DFT results

ordered Na<sub>1.5</sub>Li<sub>0.5</sub>O (P-4m2) / SevenNet-l3i5+D3(BJ) (machine-learned potential) (remark: without LO-TO splitting) / highest zone-center phonon 406 cm⁻¹
Ta3Mo5 (P-4m2) / PET-OMAD-S (machine-learned potential) (remark: without LO-TO splitting) / highest zone-center phonon 242 cm⁻¹
Zr3TiP2Te4 (Pm), on the lattice of Zr3TiP2Se4 / r2SCAN+D3(BJ) (remark: without LO-TO splitting) / highest zone-center phonon 410 cm⁻¹
Ti<sub>4</sub>Ta<sub>4</sub>CrMo (P-1), -3.6% biaxial strain in the (001) plane / PET-MAD-S 1.6 (machine-learned potential) (remark: without LO-TO splitting) / highest zone-center phonon 271 cm⁻¹
Cd<sub>2</sub>MgSe<sub>3</sub> (Imm2) / r²SCAN (remark: without LO-TO splitting) / highest zone-center phonon 279 cm⁻¹
La2CuPS5 (Ima2) / PET-OMat-S (machine-learned potential) (remark: without LO-TO splitting) / highest zone-center phonon 457 cm⁻¹
Sn2GeSi (Pmm2) / SevenNet-0 (machine-learned potential) (remark: doubtful: it relaxed to a cell whose proportions differ from the given one's by over 8%; without LO-TO splitting) / highest zone-center phonon 340 cm⁻¹
ordered GaP<sub>0.25</sub>Sb<sub>0.75</sub> (Cm) / r²SCAN (remark: without LO-TO splitting) / highest zone-center phonon 319 cm⁻¹
Sc<sub>3</sub>SeO<sub>2</sub> (Immm) / GGA-PBEsol (remark: without LO-TO splitting) / highest zone-center phonon 416 cm⁻¹
LaAlBr<sub>6</sub> (Fm-3m) / r²SCAN (remark: without LO-TO splitting) / highest zone-center phonon 257 cm⁻¹
Mo2WSe6 (Cm) / HSE06+D3 (remark: without LO-TO splitting) / highest zone-center phonon 362 cm⁻¹
GaAsSiO (P4/nmm), on the lattice of CrAsSiO / CHGNet 0.3.0 (machine-learned potential) (remark: doubtful: it relaxed to a cell whose proportions differ from the given one's by over 8%; without LO-TO splitting) / highest zone-center phonon 282 cm⁻¹
ordered Mg<sub>0.5</sub>Cd<sub>0.25</sub>Zn<sub>0.25</sub>Se (P3m1) / PET-OMat-S (machine-learned potential) (remark: without LO-TO splitting) / highest zone-center phonon 307 cm⁻¹
Mg4Zn3HgAs4 (P1) / r²SCAN (remark: without LO-TO splitting) / highest zone-center phonon 283 cm⁻¹
D019 Mn<sub>3</sub>Ge, -2.25% uniaxial strain along [0001] / HISS (remark: doubtful; without LO-TO splitting) / highest zone-center phonon 240 cm⁻¹
Ba2Cu3AgO4 (C2/m) / GGA-PBEsol (remark: without LO-TO splitting) / highest zone-center phonon 622 cm⁻¹
LiNbO3-type magnesium titanate (R3c), -1% uniaxial strain along [11-20] / GGA-PBEsol (remark: without LO-TO splitting) / highest zone-center phonon 785 cm⁻¹; vs expt.: unstrained MgTiO3 (R-3): highest zone-centre phonon = 714 cm⁻¹ (powder, 293 K, Raman spectroscopy)
dicalcium cuprate (Immm), -3% uniaxial strain along [100] / HSE (remark: without LO-TO splitting) / highest zone-center phonon 642 cm⁻¹; vs expt.: unstrained Ca2CuO3 (Immm): highest zone-centre phonon = 670 cm⁻¹ (powder, FTIR transmission)
ZrNiSi (Imma) / SevenNet-l3i5 (machine-learned potential) (remark: without LO-TO splitting) / highest zone-center phonon 418 cm⁻¹
BaAg<sub>2</sub>TiF<sub>8</sub> (P2/m), at 8 GPa / GGA-PBEsol (remark: without LO-TO splitting) / highest zone-center phonon 601 cm⁻¹
ordered HfAuIn<sub>0.25</sub>Ga<sub>0.75</sub> (P-43m), at 3 GPa / PET-OMAD-S (machine-learned potential) (remark: without LO-TO splitting) / highest zone-center phonon 203 cm⁻¹
chalcopyrite ZnGeP2 (I-42d) / HSE (remark: without LO-TO splitting) / highest zone-center phonon 402 cm⁻¹; vs expt.: highest zone-centre phonon = 399 cm⁻¹ (optical phonon spectroscopy)
MgScAu2 (P63/mmc) / GGA-PBEsol (remark: without LO-TO splitting) / highest zone-center phonon 298 cm⁻¹
ScRh<sub>2</sub>In (Fm-3m) / GGA-PBEsol (remark: without LO-TO splitting) / highest zone-center phonon 234 cm⁻¹
Mg<sub>6</sub>TiO<sub>8</sub> (Fm-3m), -0.75% uniaxial strain along [001] / HSE (remark: without LO-TO splitting) / highest zone-center phonon 686 cm⁻¹
Ta<sub>3</sub>In (P4/mmm), -2.4% biaxial strain in the (100) plane / HSE (remark: without LO-TO splitting) / highest zone-center phonon 191 cm⁻¹
ZrFeNiSi<sub>2</sub> (I-4m2) / HSE (remark: without LO-TO splitting) / highest zone-center phonon 517 cm⁻¹
Li3Zn (I4/mmm), on the lattice of Pd3Zn / r²SCAN (remark: without LO-TO splitting) / highest zone-center phonon 446 cm⁻¹
ordered CsGaBr<sub>0.5</sub>Cl<sub>2.5</sub> (P1) / GGA-PBEsol (remark: without LO-TO splitting) / highest zone-center phonon 356 cm⁻¹
ScPtPd<sub>2</sub> (P4/mmm) / HSE (remark: without LO-TO splitting) / highest zone-center phonon 206 cm⁻¹
Ta2Se (P4/nmm), +3% biaxial strain in the (001) plane, other dimensions held / HSE06+D3(BJ) (remark: without LO-TO splitting) / highest zone-center phonon 234 cm⁻¹
NiAs-type BaO (P63/mmc), +1.2% uniaxial strain along [1-100] / GGA-PBEsol (remark: without LO-TO splitting) / highest zone-center phonon 425 cm⁻¹; vs expt.: unstrained BaO (Fm-3m): highest zone-centre phonon = 146 cm⁻¹ (infrared TO mode)